Crystal & Space group & Case & Functional & Remark & Result & experiment \\
\hline
Sr$_{2}$Sc$_{2}$O$_{5}$ & P4/mmm & -2% uniaxial strain parallel to [100] & DD-RSH-CAM & - & calculated smallest direct gap 4.860 eV & - \\
CaTlO$_{6}$I & P312 & in the BaTlO$_{6}$I lattice & r2SCAN & - & calculated smallest direct gap 1.862 eV & - \\
Ga$_{5}$P$_{2}$AsSb$_{2}$ & I$\bar{4}$m2 & -3% biaxial strain in (001), no Poisson relaxation & PBEsol & - & calculated smallest direct gap 0.432 eV & - \\
double perovskite LiLa$_{2}$TaO$_{6}$ & - & shear strain of +2.4% between the [100] and [010] directions & r2SCAN & - & calculated smallest direct gap 4.545 eV & - \\
Cs4CdSc2Cl12 & R-3m & +3.38% shear strain between [11-20] and [1-100] & r2SCAN & - & calculated smallest direct gap 4.164 eV & - \\
LuInSe2 & R3m & on the lattice of ScInSe2 & HSE06 & - & calculated smallest direct gap 2.229 eV & - \\
Cd$_{3}$HgS$_{2}$Se$_{2}$ & R3m & - & GW (G0W0@r2SCAN) & - & calculated smallest direct gap 1.074 eV & - \\
C$_{20}$H$_{12}$N$_{4}$S$_{4}$ & C2/c & at 2 GPa & rVV10 & - & calculated smallest direct gap 1.147 eV & - \\
C$_{36}$H$_{32}$O$_{4}$ & P$\bar{1}$ & at 3 GPa & HSE06+D3(BJ) & - & calculated smallest direct gap 4.126 eV & - \\
Al2SSe2 & I41md & -3.6% uniaxial strain along [110] & HSE06 & - & calculated smallest direct gap 3.603 eV; directional harmonic mean hole mass ⟨1/m$_{h}$*⟩⁻¹ 0.624 m_e; strain energy E$_{s}$ 1.532 meV/atom; tension-positive uniaxial stress -0.472 GPa & - \\
Na$_{2}$ZnGeTe$_{4}$ & I$\bar{4}$ & - & HSE06 & - & calculated smallest direct gap 2.090 eV; directional harmonic mean hole mass ⟨1/m$_{h}$*⟩⁻¹ 0.425 m_e & - \\
MgCdGe & F-43m & +2.25% uniaxial strain along [111], other dimensions held & HISS & doubtful: the gap is so narrow that the bands may be crossed or inverted & calculated smallest direct gap 0.605 eV & - \\
BeCd$_{3}$S$_{4}$ & P$\bar{4}$3m & - & evGW0@r2SCAN & - & calculated smallest direct gap 3.014 eV & - \\
Mo$_{2}$S$_{2}$SeTe & P3m1 & - & HSE03 & - & calculated smallest direct gap 1.388 eV & - \\
wurtzite-stannite copper zinc silicon selenide & - & ε$_{biax}$ = +2% in the (010) plane & LDA & - & calculated smallest direct gap 0.404 eV & unstrained Cu2ZnSiSe4 (wurtz-stannite, Pmn21): smallest direct gap 2.35 eV (300 K) \\
molybdenum hexafluoride & Im$\bar{3}$m & at 6 GPa & evGW0@r2SCAN & - & calculated smallest direct gap 8.785 eV & - \\
Cd$_{3}$Be$_{2}$STe$_{4}$ & Cm & - & WC & - & calculated smallest direct gap 1.052 eV & - \\
MgCdZn$_{4}$Te$_{6}$ & P3m1 & - & r2SCAN & - & calculated smallest direct gap 1.497 eV & - \\
Al$_{2}$IBr & C2/m & - & GW (G0W0@PBEsol) & - & calculated smallest direct gap 1.451 eV & - \\
zinc-blende magnesium selenide & - & shear strain of +2.25% between the [001] and [110] directions & HSE06 & - & calculated smallest direct gap 3.529 eV; directional harmonic mean hole mass ⟨1/m$_{h}$*⟩⁻¹ 0.532 m_e; strain energy E$_{s}$ 1.062 meV/atom; shear stress σ$_{s}$ 0.573 GPa & unstrained MgSe (zinc blende, F-43m): band gap 4.05 eV (300 K) \\
La2STeH2 & P-3m1 & - & GW (G0W0@r2SCAN) & - & calculated smallest direct gap 3.092 eV & - \\
C2HgN2O2 & Cmce & - & vdW-DF3-opt2 & - & calculated smallest direct gap 3.654 eV & optical gap 4.4 eV (optical measurement) \\
H3GaNF3 & Aem2 & +2.25% biaxial strain in the (010) plane, other dimensions held & HSE06@PBE & - & calculated smallest direct gap 7.530 eV & - \\
Rb$_{3}$BiAs$_{6}$Se$_{12}$ & P$\bar{3}$ & - & LDA & - & calculated smallest direct gap 1.532 eV & - \\
CsHgScF$_{6}$ & P312 & - & HSE06 & - & calculated smallest direct gap 5.402 eV & - \\
Cs$_{2}$HgSe$_{2}$ & C2/m & - & r2SCAN0 & - & calculated smallest direct gap 3.456 eV & Cs2HgSe2 (Pbam): band gap 2.9 eV (powder, diffuse reflectance) \\
CuInSi2O6 & R3 & - & GW (G0W0@PBEsol) & - & calculated smallest direct gap 2.104 eV & - \\
CsNa$_{2}$Bi & Fm$\bar{3}$m & in the CsNa$_{2}$Sb lattice & GW (G0W0@HSE06) & - & calculated smallest direct gap 1.270 eV & - \\
CdGeTeO$_{6}$ & P312 & - & HSE06 & - & calculated smallest direct gap 4.228 eV & - \\
YRhH$_{6}$ & R$\bar{3}$m & - & HSE06 & - & calculated smallest direct gap 2.971 eV & - \\
Sn2TiO4 & P42/mbc & -3% uniaxial strain along [110] & DD-RSH-CAM & - & calculated smallest direct gap 2.106 eV & Sn2TiO4 (P42/mbc): optical gap 1.5 eV (roughly, the onset of the photovoltage, at an unstated temperature, by surface photovoltage spectroscopy, on a powder) \\
α-quartz silica & P3$_{2}$21 & - & HSE06 & - & calculated smallest direct gap 8.033 eV; median ħω of optical transitions 15.87 eV & SiO2 (P42/mnm): optical gap 8.75 eV (single crystal, 290 K, optical absorption threshold) \\